alpha-La2S3, (001) plane strained biaxially by +0.5% by PET-OMat-S (machine-learned potential) → average volume per atom 25.3 Å³/atom [experiment: unstrained La2S3 (Pnma): volume = 25.78 Å³/atom (diffraction)]
MnPdNi6 (space group P4/mmm) by PBE → electronic density of states near the Fermi level (within about 0.2 eV) 1.393 states/eV per atom, electron spin polarization in an energy window around E_F -30.02 %, maximum spin magnetic moment on a single atom 3.010 μB
W2MoS3Se3, sheet by HSE06@PBE → theoretical lowest direct band-gap energy E_dir 2.158 eV
Fe4LaCe (space group #216) by PET-OMat-S (machine-learned potential) → polycrystalline shear modulus in the Voigt-Reuss-Hill approximation 17.60 GPa, Hill-averaged Young's modulus 48.90 GPa, elastic stiffness coefficient c11 91.58 GPa, elastic stiffness coefficient c12 64.41 GPa, elastic stiffness coefficient c44 20.93 GPa, ν (Hill average) 0.389
TiO2 (space group #137), constrained to the HfO2 lattice by LDA → average nearest-neighbor distance 1.936 Å, avg. NN distance at the Ti site (8 neighbors) 2.206 Å
half-Heusler AuMnSb by PBE (remark: not the ground state) → softest optical mode frequency at q = 0 (negative if unstable) 121.2 1/cm
In2MgSiO6 (space group #187) by PBE+D3(BJ) (remark: doubtful) → harmonic mean of the directional hole effective masses 8.751 m_0
cubic perovskite SnPbO3 by LDA → average volume per atom 13.0 Å³/atom [experiment: SnPbO3 (Fd-3m): volume = 15.39 Å³/atom (diffraction)]
ScGaO3 (space group C2/m) by PBE (remark: doubtful: it includes the strain energy of another functional's geometry) → heat of formation -2.69 eV per atom
Ti2PbBaO6 (space group #25), (001) plane strained biaxially by -1.5% by PBEsol (remark: doubtful) → harmonic mean of the directional hole effective masses 0.852 m_0
Hf3CN2 (space group #182), (0001) plane strained biaxially by +2.4% by TPSS → electronic density of states near the Fermi level (within about 0.4 eV) 0.299 states/eV per atom
SiGe5P8 (space group #6) by LDA → average volume per atom 21.6 Å³/atom
cubic Sc2O3 (space group Ia-3) by r²SCAN → heat of formation -3.87 eV per atom [experiment: formation enthalpy = -1909 kJ/mol, or -3.957 eV/atom (C-type (bcc), 298.15 K)]
IrCuAs2I2 (space group P21/c), at 2 GPa by PBE+D3(BJ) → a 6.309 Å, b-axis length 6.276 Å, lattice constant c 6.322 Å, ρ 8.749 g/cm^3, average nearest-neighbor distance 2.541 Å, shortest center-to-vertex distance in the Ir coordination polyhedron 2.559 Å
PbSiAs2 (space group R3m) by PBE (remark: doubtful) → average Fermi velocity 6.825 10⁵ m/s
Sn2Ge2Se3Te3 (space group #8) by LDA → heat of formation -0.19 eV per atom
BiSb5Te6 (space group #156), -0.5% axial strain in the [11-20] direction by PBE+D3(BJ) → a 4.315 Å, lattice constant c 23.46 Å, ρ 6.972 g/cm^3, average nearest-neighbor distance 3.030 Å, shortest center-to-vertex distance in the Te coordination polyhedron 3.007 Å, longest Te–X distance (X = first-shell neighbor) 3.385 Å
SnSi7 (space group #215), (001) plane strained biaxially by +1% by GFN1-xTB (tight binding) (remark: without LO-TO splitting) → highest phonon wavenumber at q = 0 (without LO–TO splitting) 435 1/cm
Nb2HfN3 (space group #164) by PBEsol → electronic density of states near the Fermi level (within about 0.2 eV) 0.406 states/eV per atom
FeCo3 (space group #123) by r²SCAN (remark: not the ground state) → magnetic moment per atom 1.23 μB per atom
Hg2CdSe3 (space group #21) by Stillinger-Weber (force field) → polycrystalline shear modulus in the Voigt-Reuss-Hill approximation 22.54 GPa, Hill-averaged Young's modulus 59.11 GPa
Cd2AgCCl (space group #74), Ima2 ordering by PBE → average volume per atom 19.0 Å³/atom
AlInAsSb (space group #25) by PBE → bulk modulus 48 GPa
SnCSi2O8 (space group #5) by HSE06@PBE → theoretical energy band gap 4.78 eV
HgCd2SeTe2 (space group #156) by SevenNet-0 (machine-learned potential) → softest optical mode frequency at q = 0 (negative if unstable) 23.09 1/cm
GaInS2 (space group #156) by PBE+D3(BJ) (remark: without LO-TO splitting) → highest phonon wavenumber at q = 0 (without LO–TO splitting) 323 1/cm
PdCoFe (space group #156), -2% axial strain in the [0001] direction by MACE-MPA-0 (machine-learned potential) → average volume per atom 13.0 Å³/atom
AlGaP2 (space group #26), +2.4% axial strain in the [001] direction by PBEsol → harmonic mean of the directional hole effective masses 0.327 m_0, E_strained − E_unstrained 5.852 meV/atom, uniaxial stress (+ tensile, − compressive) 3.836 GPa
2H-SnS2 (space group #164), applied [11-20]–[0001] shear of +0.75% by HSE06@PBE → theoretical lowest direct band-gap energy E_dir 2.588 eV [experiment: unstrained SnS2 (CdI2 type, P-3m1): smallest direct gap = 2.88 eV (single crystal, forbidden direct transitions, optical absorption)]
Ti2N2O (space group Cmc21), +1.5% biaxial strain in the (010) plane by GLLB-SC (remark: doubtful) → harmonic mean of the directional hole effective masses 2.369 m_0
VLiI4, free-standing 2D crystal by PBE (remark: not the ground state; doubtful) → electronic density of states near the Fermi level (within about 0.4 eV) 0.573 states/eV per atom
AlIn2N3 (space group #146) by LDA → harmonic mean of the directional hole effective masses 0.306 m_0